DFT results

* Cs5Co2O7 (space group Cmce, #64): HSE atomic volume 24.1 Å³/atom
* TcO(SO4)·H2O (space group P-1, #2): r²SCAN atomic volume 11.5 Å³/atom
* SiC (space group Cm): GGA-PBE atomic volume 11.2 Å³/atom; vs experiment: SiC (R3m): volume 10.35 Å³/atom (diffraction)
* KAuTe2 (space group C2/m, #12): rev-vdW-DF2 atomic volume 34.1 Å³/atom
* Bi2TeSe2 (space group P3m1): r2SCAN+rVV10 atomic volume 31.6 Å³/atom; vs experiment: Bi2TeSe2 (R-3m): volume 29.43 Å³/atom (diffraction)
* KSi2BO6 (space group P1, #1): GGA-PBEsol atomic volume 12.5 Å³/atom; vs experiment: KSi2BO6 (P212121): volume 12.23 Å³/atom (diffraction)
* LiBaMg3 (space group C2, #5): r²SCAN atomic volume 29.9 Å³/atom
* MnFe2O2F4 (space group P-421m): r2SCAN+U atomic volume 11.6 Å³/atom
* LiSrSeF (space group P4/nmm): HSE atomic volume 19.1 Å³/atom
* ThRh2Zn2 (space group I4/mmm): GGA-PBE atomic volume 18.3 Å³/atom
* Mg2Ni5CuB (space group I4/mmm, #139): r²SCAN atomic volume 11.4 Å³/atom
* Rb2PoBr6 (space group P42/m, #84): r2SCAN+rVV10 atomic volume 41.0 Å³/atom
* Li4CdO3 (space group Cm, #8): r²SCAN atomic volume 10.0 Å³/atom
* CaCu2Sn2 (space group P4/nmm, #129): r²SCAN atomic volume 21.0 Å³/atom
* Y8Rh3Si9 (space group Pm, #6): r²SCAN atomic volume 19.7 Å³/atom
* Hf2TaAs2Te2 (space group R-3m): r2SCAN+rVV10 atomic volume 23.8 Å³/atom